Within Hartree-Fock, YSc2In3Te6 [C2/m] is found to have a calculated band gap of 4.60 eV.
In experiments on unstrained Bi2O2Se (I4/mmm), the thermal conductivity is 1 W/(m K) (polycrystal, 295 K, measured total). In experiments on unstrained Bi2O2Se (I4/mmm), the thermal conductivity is 1.74 W/(m K) (single crystal, in the basal plane, 300 K, frequency-domain thermoreflectance) and the thermal conductivity is 0.92 W/(m K) (single crystal, along c, 300 K, frequency-domain thermoreflectance). Bi2O2Se [No. 139] (+0.5% uniaxial strain parallel to [100]) was studied in GGA-PBEsol, where its lowest optical phonon at the zone centre (negative if imaginary) equals 49.62 cm⁻¹, its mean lattice thermal conductivity at 300 K equals 2.530 W/(m K), its lattice thermal conductivity across the c axis at 300 K equals 3.028 W/(m K), its lattice thermal conductivity along the c axis at 300 K equals 1.534 W/(m K) and its mean lattice thermal conductivity at 300 K with a single isotope of each element equals 2.547 W/(m K).
Within rVV10, Bi2Te5 [No. 12] is found to have a lowest optical phonon at the zone centre (negative if imaginary) of 21.10 cm⁻¹.
Within GGA-PBEsol, Ag2B2TeS2Se [C2] is found to have a volume of 17.9 Å³/atom.
Within GGA-PBEsol, IrNi [No. 221] (remark: without LO-TO splitting) is found to have a highest zone-center phonon frequency of 242 cm-1.
Within MACE-MPA-0 (machine-learned potential), LiRh2NiC [P4/mmm] (remark: without LO-TO splitting) is found to have a highest zone-center phonon frequency of 517 cm-1.
Within r2SCAN+SOC, Mo3Cu [No. 10] is found to have a density of states within about 0.2 eV of the Fermi level of 0.713 states/eV per atom and a mean Fermi velocity of 4.145 10⁵ m/s.
ordered GaP0.25Sb0.75 [No. 8] (-2.4% isotropic strain within the (001) plane) was studied in r²SCAN, where its lowest optical phonon at the zone centre (negative if imaginary) equals 38.41 cm⁻¹.
Within PET-OMat-S+D3(BJ) (machine-learned potential), W2MoS6 [Cm] (-1.2% biaxial strain in the (001) plane) is found to have a lowest optical phonon at the zone centre (negative if imaginary) of 109.5 cm⁻¹.
Within LC-ωPBE, MgZrN2 [No. 166] ((0001) biaxial strain, ε∥ = +2%, ε⊥ = 0) is found to have a calculated band gap of 7.00 eV.
ordered Na0.5K0.5Se0.5S0.5 [No. 156] was studied in rMS-RPBEl, where its mean electron effective mass equals 0.32 m_e.
Within mBEEF, Cs2Sr2PBi [No. 99] (-1.5% isotropic strain within the (100) plane) is found to have a calculated band gap of 1.56 eV.
Within PET-MAD-S 1.6 (machine-learned potential), LiNa2BiBr6 [No. 146] is found to have a formation energy of -1.51 eV/atom.
Within HSE, TiAl3-type Pd3In (+2% isotropic strain within the (110) plane) is found to have a density of states within about 0.2 eV of the Fermi level of 0.283 states/eV per atom, a mean Fermi velocity of 9.179 10⁵ m/s, an energy relative to the unstrained cell of 7.601 meV/atom and a mean in-plane stress, positive in tension of 3.706 GPa.
Within BEEF-vdW, ordered PtSe0.75S1.25 [No. 6] (remark: doubtful: it relaxed to a cell whose proportions differ from the given one's by over 8%) is found to have a formation energy of -0.36 eV/atom.
K2Li2SnSe4 [No. 12] was studied in GGA-PBEsol, where its bulk modulus equals 30 GPa.
anti-CdI2-type Ti2O [No. 164] was studied in HSE12s, where its density of states within about 0.2 eV of the Fermi level equals 0.244 states/eV per atom and its mean Fermi velocity equals 5.688 10⁵ m/s.
Ga3AlAs3N [No. 25] was studied in r²SCAN, where its density equals 5.164 g/cm³, its mean distance to the nearest neighbour equals 2.212 Å, its lattice constant a equals 3.761 Å, its lattice constant b equals 7.680 Å, its lattice constant c equals 5.288 Å and its mean distance from the As site to its 4 nearest neighbours equals 2.424 Å.
Within GGA-PBEsol, Zn3PBrI2 [No. 6] is found to have a lowest optical phonon at the zone centre (negative if imaginary) of 34.81 cm⁻¹, a mean electronic relative permittivity of 5.791 and a long-wavelength refractive index (mean over directions) of 2.406.
As measured, unstrained Mg2Si (Fm-3m) has a volume of 21.34 Å³/atom (diffraction). antifluorite Mg2Si (-1% uniaxial strain parallel to [111]) was studied in r²SCAN, where its volume equals 21.0 Å³/atom.
Within GGA-PBEsol, Cd4Se3O [Cm] is found to have a transverse speed of sound in a polycrystal of 1.389 km/s and an elastic Debye temperature of 160.5 K.
ordered Ba1.5Sr0.5CdSb2 [No. 8] was studied in SevenNet-0 (machine-learned potential), where its shear modulus (Hill average) equals 13.68 GPa, its Young's modulus (Hill average) equals 35.75 GPa, its highest zone-centre vibration of the computed cell equals 115.3 cm⁻¹, its energy of mixing from Ba2CdSb2 and Sr2CdSb2 in the Cmc21 structure equals -0.144 meV/atom, its Poisson's ratio (Hill average) equals 0.307 and its longitudinal speed of sound in a polycrystal equals 3.021 km/s.
In2Al5Sb7 [No. 160] was studied in GGA-PBEsol, where its elastic constant C13 equals 27.74 GPa, its elastic constant C33 equals 96.22 GPa, its elastic constant C44 equals 23.21 GPa, its Poisson's ratio (Hill average) equals 0.277, its Vickers hardness (empirical estimate) equals 3.974 GPa and its longitudinal speed of sound in a polycrystal equals 4.258 km/s.
Sc3In3GaN7 [No. 160] was studied in GGA-PBEsol, where its formation energy equals -0.80 eV/atom.
Within DFT-LDA, Pd4Se7S [P3m1] (remark: doubtful: it includes the strain energy of another functional's geometry) is found to have an energy of mixing from PdSe2 and PdS2 in the P-3m1 structure of 1.915 meV/atom.
Measurements on unstrained SiO2 (P42/mnm) find an optical gap of 8.75 eV (single crystal, 290 K, optical absorption threshold). Within GLLB-SC, alpha-quartz SiO2 (+1.5% uniaxial strain parallel to [0001]) is found to have a calculated smallest direct gap of 10.17 eV.
Experimentally, unstrained CuWO4 (triclinic cuproscheelite, P-1) has an ordered moment of 0.67 μB (for Cu). Within r²SCAN, monoclinic wolframite-type CuWO4 [P2/c] (+3% biaxial strain in the (010) plane) (remark: not the ground state) is found to have a largest spin moment on one atom of 0.703 μB.
Within r²SCAN, MgPb4Se2S3 [No. 44] (remark: doubtful) is found to have a mean electronic relative permittivity of 12.41 and a long-wavelength refractive index (mean over directions) of 3.522.
ordered Cd0.5Zn0.5PbSb2 [No. 82] was studied in GGA-PBEsol, where its volume equals 34.0 Å³/atom.
MgZn5O6 [No. 164] (-0.5% uniaxial strain parallel to [0001]) was studied in mBEEF, where its energy relative to the unstrained cell equals -0.020 meV/atom and its uniaxial stress, positive in tension equals -1.143 GPa.
InAl5Sb6 [No. 156] (at the lattice parameters of InGa5Sb6) was studied in r²SCAN, where its mean distance to the nearest neighbour equals 2.676 Å and its mean distance from the Al site to its 4 nearest neighbours equals 2.672 Å.
Within MS1, Rb2LiRhF6 [No. 225] is found to have a calculated smallest direct gap of 2.826 eV.